First-principles data

Compound  Space group  Theory  Volume [Å³ per atom]  experiment
MnAlSi  P4/nmm  GGA-PBEsol  11.9  -
LiMg3InTe5  P1  r2SCAN+rVV10  33.1  -
Ca7AgAl17Se32  P1  r²SCAN  25.8  -
Zr5TlB8Bi  P3m1  r2SCAN+rVV10  13.3  -
Gd4O3(O2)3  Cm  r2SCAN+rVV10  13.3  -
Co18Au20Ge3  P-3  r²SCAN  14.6  -
Ga23Ge2As12P11  P3m1  HSE  21.8  -
Rh  P-62m  r²SCAN  14.8  Rh (Fm-3m): volume = 13.75 Å³/atom (diffraction)
V2W3O12  Cmm2  r²SCAN  11.3  -
AgPd3O6  Cmmm  r²SCAN  11.4  -
KS9  P21  r2SCAN+rVV10  27.8  -
TlMn7O12  Im-3  r²SCAN  10.1  -
Tl3BaV5O15  P-1  r2SCAN+rVV10  16.4  -
Y4Al2C5  P2/m  r²SCAN  15.4  -
BaLa5Al2O2  P4/mmm  r2SCAN+rVV10  26.2  -
Ir2TeS3  Pnma  r2SCAN+rVV10  18.9  -
PbZnAlF7  C2/c  r²SCAN  11.8  -
Be15PtSe16  C2/m  r2SCANh  17.3  -
Zr8TiNbZn2Sb4  I-42m  r²SCAN  20.6  -
Ba7Ca8ZnO16  Pm  r2SCAN0  17.4  -
ZrRhAs  P6_3mc  r²SCAN  18.3  -
Cs2SrF4  I4/mmm  r2SCAN+rVV10  23.4  -
CsThPa2O3N3  C2/m  r2SCAN+rVV10  18.1  -
Fe8MoO3(PO4)(P2O7)3  P1  r2SCAN+U  11.4  -
CaSn  Cmcm  GGA-PBEsol  29.3  -
Ni9O14  P-1  r2SCAN+U  10.2  -
Na24AuV7Cl48  C2/m  HSE  28.0  -
Ba5Sr2Cu2Bi  Cmc21  r2SCAN+rVV10  43.1  -
Ta6B4C5  C2/m  r²SCAN  10.1  -
Cu2Hg2Be3SiTe8  C2  r²SCAN  26.8  -
Lu7Zr8N16  Cmcm  r²SCAN  12.7  -
Th3N4  I-43d  r²SCAN  15.9  Th3N4 (R-3m): volume = 16.94 Å³/atom (diffraction)